Computed values

## BiSbSeTe2, neutral Te-on-Se antisite in a sheet, 35-atom cell
DFT-PBE results
computed maximum gap around the Fermi energy: 0.720 eV
computed energy gap between occupied and unoccupied states: 0.720 eV

## TiSnS4 (P2/m, monoclinic), substitutional bismuth impurity at the titanium site, 1 in 4
DFT-r2SCAN results
electronic density of states near the Fermi level (within about 0.4 eV): 0.194 states/eV per atom

## SrCuSb (P63/mmc), Ge substituting for Sb, 1 in 8
SevenNet-l3i5 (machine-learned potential) results
substitution energy E_sub: 0.73 eV

## TaVO5 (P2_1/m, monoclinic), (010) surface plane, 5.6 Å film
DFT-r2SCAN results
E_vac − E_VBM: 7.25 eV

## NiAl2 (Immm, orthorhombic), (001) surface plane, 8.0 Å film
DFT-r2SCAN results
work function: 4.16 eV

## Fe3Co2Ni (P4/mmm), Pt substituting for Fe (next to 4 Co, 6 Fe and 4 Ni), 16.7% Pt
LAK results
electronic density of states near the Fermi level (within about 0.4 eV): 0.469 states/eV per atom
spin polarization near the Fermi level: -51.57 %
net spin magnetization integrated over the cell: 24.06 μ_B
highest spin moment of any atom: 3.271 μ_B

## Al2InGa3N6 (C2/m, monoclinic)
r2SCAN+D3(BJ) results
bulk modulus B0: 245 GPa

## Hf3ZrS8 (C2/m, monoclinic), substitutional bromine impurity at the sulfur site (site 1 of 4), 6.25% Br
DFT (LDA) results
remark: doubtful
net spin magnetization integrated over the cell: 0.281 μ_B
highest spin moment of any atom: 0.023 μ_B

## AlSc4N5 (I4/mmm, tetragonal)
DFT-PBEsol results
lattice parameter along the a axis: 3.127 Å
unit-cell edge length c: 21.91 Å
crystal density: 4.292 g/cm3
mean nearest-neighbour distance: 2.136 Å
avg. distance from Al to its 6 NNs: 2.163 Å

## InTe (indium monotelluride) (R3m, rhombohedral)
HSE06@PBE results
computed energy band gap: 0.66 eV
experiment: InTe (tetragonal TlSe-type, I4/mcm): band gap = 0.4 eV (77 K, scanning tunnelling spectroscopy)

## Sn3Si2 (Cm, monoclinic), neutral tin-site vacancy (site 1 of 6), 30-atom cell
mBJ results
computed energy gap between occupied and unoccupied states: 0.000 eV

## TaRe (Cmmm, orthorhombic), neutral tantalum-site vacancy, 32-atom cell
DFT-r2SCAN results
electronic density of states near the Fermi level (within about 0.4 eV): 0.528 states/eV per atom

## ZnSnN2 (zinc tin nitride) (P-6m2, hexagonal), (11-20) surface plane, 3.7 Å film
DFT-PBE results
surface energy σ: 0.89 J/m²

## SiGe7 (R3, rhombohedral)
GFN1-xTB (tight binding) results
electronic density of states near the Fermi level (within about 0.4 eV): 0.195 states/eV per atom
enthalpy of mixing ΔH_mix with respect to pure Ia-3 silicon and Ia-3 germanium: -23.03 meV per atom

## B2NP (R3m, rhombohedral), (11-20) surface plane, 7.3 Å film
DFT-HSE06 results
computed energy band gap: 1.08 eV

## B2 CoAl (Pm-3m), (110) surface, 10.1 Å film
DFT-PBE results
work function: 4.86 eV

## Sr3Zn6Sb2As4 (C2/m, monoclinic)
PET-OMAD-S (machine-learned potential) results
volume per atom: 23.3 Å3/atom

## In2Ga3PAs4 (R3m, rhombohedral), (11-20) surface plane, 4.1 Å film
HSE06+D3(BJ) results
computed energy band gap: 2.33 eV

## WSTe (P6_3mc, hexagonal), 2D sheet, 1 layer
PBE+D3(BJ) results
mean nearest-neighbour distance: 2.526 Å
out-of-plane distance between the outermost atoms: 3.408 Å
lattice parameter along the a axis: 3.329 Å

## CsAuO (I4/mmm)
PBE+D3(BJ) results
volume per atom: 26.8 Å3/atom
experiment: volume = 26.54 Å³/atom (diffraction)

## InAlS3 (P6_3/mmc, hexagonal), substitutional tin impurity at the indium site, 25% Sn
r2SCAN+D3(BJ) results
computed maximum gap around the Fermi energy: 0.959 eV
computed energy gap between occupied and unoccupied states: 0.000 eV

## Ru2GeSi (P2_1, monoclinic)
PET-OMat-S (machine-learned potential) results
wavenumber of the lowest-lying optical phonon at the Brillouin zone centre (negative if imaginary): 122.9 cm^-1

## YCu, thin film exposing the (110) face, about 7 Å thick, with Sc for the outermost Y
DFT (LDA) results
electronic density of states near the Fermi level (within about 0.2 eV): 1.111 states/eV per atom

## Bi2Sb4Te9 (C2/m, monoclinic)
PET-OMat-S+D3(BJ) (machine-learned potential) results
bulk modulus B0: 34 GPa

## MgCuAl2, thin film exposing the (001) face, about 7 Å thick, with Tl for the outermost Al
DFT (LDA) results
computed energy band gap: 0.00 eV

## NiIrSi2 (Pmn2_1, orthorhombic), substitutional copper impurity at the iridium site, 25% Cu
DFT (LDA) results
electronic density of states near the Fermi level (within about 0.4 eV): 0.253 states/eV per atom

## Bi2InSbTe3Se3 (Cm)
PBE+D3(BJ) results
crystal density: 7.093 g/cm3
mean nearest-neighbour distance: 2.863 Å
lattice parameter along the a axis: 19.69 Å
b: 4.205 Å
unit-cell edge length c: 7.313 Å
conventional unit cell angle β: 99.74 degrees

## ZrMoSe2Te2 (P3m1, trigonal)
rev-vdW-DF2 results
electronic density of states near the Fermi level (within about 0.4 eV): 0.452 states/eV per atom

## CdCl2 (cadmium chloride) (R-3m, rhombohedral)
r2SCAN+D4 results
volume per atom: 24.9 Å3/atom
experiment: volume = 24.94 Å³/atom (diffraction)

## AlHfN2F (P-6m2, hexagonal), (11-20) surface plane, 10.0 Å film
DFT-PBE results
electron affinity χ: 3.83 eV

## SnSi3CGe3 (Cm, monoclinic), (010) surface plane, 7.6 Å film
DFT-PBEsol results
surface energy σ: 1.08 J/m²

## NaCl-type scandium monosulfide
DFT-PBEsol results
lattice parameter along the a axis: 5.143 Å
crystal density: 3.760 g/cm3
mean nearest-neighbour distance: 2.572 Å
min. internuclear distance: 2.572 Å
experiment: a = 5.199 Å (NaCl type, 298 K), density = 3.66 g/cm³ (x-ray)